Calculated properties

| formula | symmetry | functional | remark | mean atomic volume [Å3/atom] | measured |
|---|---|---|---|---|---|
| BaGdS2 | C2/m | PET-OMat-S (machine-learned potential) | - | 26.9 | - |
| Zr2Ti2CuAg | P4mm | r²SCAN | - | 18.2 | - |
| SrZrSbAsO8 | Cm | r²SCAN | - | 15.6 | - |
| ScZrSi | P4/nmm | PBEsol | - | 19.8 | - |
| SrMgGaGe2 | I-4m2 | PBEsol | - | 22.0 | - |
| Mo5WGe6Si6 | Amm2 | r²SCAN | - | 14.2 | - |
| Hf4Ga2S | P-1 | r²SCAN | - | 18.6 | - |
| L12 TaRh3 | - | PBEsol | - | 14.2 | volume = 14.38 Å³/atom (diffraction) |
| CdZn2Se3 | Cc | HSE06 | - | 24.9 | - |
| Sc4RuPd3 | P4/mmm | SevenNet-0 (machine-learned potential) | - | 17.8 | - |
| MnCo5Ni4 | Pmmm | MEAM (force field) | - | 11.1 | - |
| D1a WNi4 | - | PBEsol | - | 11.3 | volume = 11.67 Å³/atom (diffraction) |
| Fe2PtCo4Ni2 | C2/m | PBEsol | - | 11.2 | - |
| Bi4TeSe3S2 | Cm | rev-vdW-DF2 | - | 28.9 | - |
| Hg4Zn4SeSTe6 | P1 | r²SCAN | - | 30.0 | - |
| La3Co3Sb | P63/m | PBEsol | - | 23.0 | - |
| Ti2Co3IrPt2 | C2/m | PBEsol | - | 13.0 | - |
| Hg5S2Te3 | I-4m2 | Stillinger-Weber (force field) | - | 30.0 | - |
| Ba3Bi2S8 | P-3m1 | LAK | - | 31.1 | - |
| B-type Lu2O3 | - | r²SCAN | - | 12.8 | Lu2O3 (I213): volume = 14.02 Å³/atom (diffraction) |
| PdNiZnIn | F-43m | GAM | - | 15.7 | - |
| Ba3FeNb2O9 | P-3m1 | SevenNet-l3i5 (machine-learned potential) | - | 14.4 | - |
| Ca3Nb3Ir6Al2Zn | F222 | r²SCAN | - | 19.2 | - |
| PTe | C2/m | rVV10 | doubtful: the cell's symmetry or starting geometry may have kept it from a lower structure | 25.4 | - |